## H$_{2}$Na$_{6}$SeTe (space group Fm$\bar{3}$m, #225)
hybrid DFT (HSE06) results
V/N: 19.8 Å³ per atom

## Sc4Ag2InAl (space group R-3m)
DFT-LDA results
near-Fermi-level density of states (DOS, window half-width ≈ 0.4 eV): 0.884 states/eV per atom

## L10 AlTi, Ag substitutional on Ti (AgTi), 1 of 16 replaced
DFT (PBEsol) results
ΔE$_{sub}$: 0.93 eV

## AgIn$_{5}$Se$_{8}$ (space group P$\bar{4}$2m, #111)
DFT (PBEsol) results
V/N: 27.7 Å³ per atom
experimental value: volume 27.86 Å³/atom (diffraction)

## YScPd2 (space group Fm-3m)
DFT-LDA results
near-Fermi-level density of states (DOS, window half-width ≈ 0.4 eV): 0.717 states/eV per atom

## ZrOsFeSn (space group P-43m)
HISS results
calculated E$_{g}$: 1.72 eV

## NbNi$_{8}$Pt$_{3}$ (space group P3m1, #156), neutral Ni vacancy defect (VNi) (site 1 of 4), 36-atom simulation cell, with respect to the elemental phases
PET-OMat-S (machine-learned potential) results
formation energy E$_{f}$: 1.12 eV

## Au$_{4}$BiIn$_{7}$ (space group P$\bar{4}$3m, #215)
DFT (r2SCAN) results
near-Fermi-level density of states (DOS, window half-width ≈ 0.4 eV): 0.326 states/eV per atom